SevenNet-l3i5+D3(BJ) (machine-learned potential) run on BrPZn₂ (P3m1, #156) finished: volume = 23.4 Å³/atom
PBEsol run on ordered Sc₀.₅Al₀.₅BN₂ (Pm, #6) finished: volume = 8.5 Å³/atom
SevenNet-0 (machine-learned potential) run on tetragonal CsO2 (I4/mmm) finished: volume = 24.4 Å³/atom; vs expt.: volume 24.55 Å³/atom (diffraction)
PBEsol run on BiSbMnFeO6 (R3) finished: volume = 11.8 Å³/atom
PBE run on In₂NP (Pmc2₁, #26) finished: volume = 20.8 Å³/atom
r²SCAN+rVV10 run on HfSn3Se2S6 (C2/m) finished: volume = 23.9 Å³/atom
r2SCAN run on Y3In3AlGaN8 (Cm) finished: volume = 12.6 Å³/atom
PBEsol run on ordered Ga₀.₈Al₀.₂N (Imm2, #44) finished: volume = 11.2 Å³/atom
PBE run on PtRh (P4/mmm, #123) finished: volume = 14.8 Å³/atom
MACE-MPA-0 (machine-learned potential) run on AuSbTe₂ (R3m, #160) finished: volume = 29.0 Å³/atom
r2SCAN run on O₅TiW (Pmn2₁, #31) finished: volume = 13.2 Å³/atom
PBEsol run on ordered FeTe₀.₅S₁.₅ (Pm, #6) finished: volume = 15.0 Å³/atom
PBE run on Cl₆CsRbSn (F4̄3m, #216) finished: volume = 33.1 Å³/atom
PBE run on ordered In₀.₅Al₁.₅O₃ (R3, #146) finished: volume = 9.7 Å³/atom
PET-MAD-S 1.6 (machine-learned potential) run on AgF₄KLi₂ (I4̄, #82) finished: volume = 13.2 Å³/atom
PBEsol run on VNbO4 (P-421m) finished: volume = 10.8 Å³/atom
LDA run on MgCdCl4 (P2/c) finished: volume = 22.2 Å³/atom
MACE-MPA-0 (machine-learned potential) run on inverse perovskite Ba₃OPb (Pm3̄m, #221) finished: volume = 33.9 Å³/atom; vs expt.: volume 32.54 Å³/atom (diffraction)
PET-OMat-S (machine-learned potential) run on Co₂CuS₄ (Fd3̄m, #227) finished: volume = 15.2 Å³/atom; vs expt.: volume 15.14 Å³/atom (diffraction)
PBEsol run on TaNiSi (F-43m) finished: volume = 14.7 Å³/atom
PBE run on hexagonal MnCoGe (P63/mmc) finished: volume = 12.3 Å³/atom
PBEsol run on Cs2LiGaCl6 (P4/mmm) finished: volume = 26.0 Å³/atom
PET-OMat-S (machine-learned potential) run on ordered FeSe₀.₅Te₀.₅ (P6̄m2, #187) finished: volume = 18.1 Å³/atom
PBE run on GeNiPtSi (Pm, #6) finished: volume = 14.7 Å³/atom
MACE-MPA-0 (machine-learned potential) run on Ca2PbO4 (Pbam) finished: volume = 14.3 Å³/atom; vs expt.: volume 13.73 Å³/atom (diffraction)
PBEsol run on Heusler Co₂MnSi (Fm3̄m, #225) finished: volume = 10.8 Å³/atom; vs expt.: volume 11.09 Å³/atom (diffraction)
PBEsol run on rock-salt HfN (Fm-3m) finished: volume = 11.4 Å³/atom; vs expt.: volume 11.53 Å³/atom (diffraction)
SevenNet-0 (machine-learned potential) run on Ta2CSe (P-6m2) finished: volume = 14.9 Å³/atom
PBE run on CaC2-type BaO₂ finished: volume = 17.2 Å³/atom; vs expt.: volume 16.33 Å³/atom (diffraction)
PBEsol run on AlNb₆Sn (Pm3̄, #200) finished: volume = 17.6 Å³/atom
EAM (force field) run on hcp Ag (P63/mmc) finished: volume = 17.2 Å³/atom; vs expt.: volume 17.81 Å³/atom (diffraction)
PBE+D3(BJ) run on K4SbP2 (Cmcm) finished: volume = 32.0 Å³/atom